{"compound": "UN2", "space_group": "Fm-3m", "system": "(1 1 1) surface, t_film = 15.1 Å", "method": "LDA+SOC", "surface formation energy [J/m^2]": 1.40}
{"compound": "andalusite (Al2SiO5)", "system": "substitutional Ni impurity at the Al site (6-fold site), 1 of 8 replaced", "method": "mBEEF", "remark": "doubtful: it includes the strain energy of another functional's geometry", "ΔE_sub [eV]": 5.77}
{"compound": "In5NP3As", "space_group": "Cm", "method": "DFT (PBEsol)", "bulk modulus B_0 [GPa]": 71}
{"compound": "Ga2Al3N5", "space_group": "I-4m2", "method": "HISS", "computed largest eigenvalue gap in the neighborhood of the Fermi level [eV]": 5.053, "computed HOMO-LUMO gap [eV]": 5.053, "experiment": "Ga2Al3N5 (alloy, P63mc): band gap 5.0 eV (film, 10 K, band-edge photoluminescence peak)"}
{"compound": "Y4CoAg", "space_group": "C2/c", "system": "(100) surface, 8.1 Å film", "method": "DFT (PBEsol)", "mean nearest-neighbour distance [angstrom]": 2.721, "shortest interatomic distance d_min [angstrom]": 2.531}
{"compound": "Cu2CdSiSe4", "space_group": "Pmn21", "system": "Sn substituting for Si, 1 in 4", "method": "DFT-LDA", "remark": "doubtful: it includes the strain energy of another functional's geometry", "ΔE_sub [eV]": 0.45}
{"compound": "K3In2Br5", "space_group": "I4/mmm", "method": "PET-OMat-S (machine-learned potential)", "C44 [GPa]": 4.43, "Poisson's ratio (Hill)": 0.299, "aggregate compressional wave velocity V_P [km/s]": 2.717, "speed of sound (shear waves, polycrystal) [km/s]": 1.456, "Θ_D (elastic) [K]": 144.5}
{"compound": "Te", "space_group": "P3121", "system": "(0001) surface, t_film = 9.9 Å", "method": "PBEsol+D3(BJ)", "remark": "doubtful: it includes the strain energy of another functional's geometry", "surface formation energy [J/m^2]": 0.58}
{"compound": "Na2ZrSe3", "space_group": "C2/m", "system": "(0 1 0) surface, t_film = 17.9 Å", "method": "r2SCAN meta-GGA", "EA [eV]": 4.56}
{"compound": "TaAu4", "space_group": "I4/mmm", "method": "r²SCAN+D3(BJ)", "cell volume per atom [Å³ per atom]": 17.2}
{"compound": "Ni6Ag2SnPb11", "space_group": "Pm", "method": "HISS", "electronic DOS in a window of about ±0.4 eV centered on the Fermi energy [states/eV per atom]": 0.361}
{"compound": "Ga2TeSe4", "space_group": "C2/m", "method": "rVV10", "bulk modulus B_0 [GPa]": 23}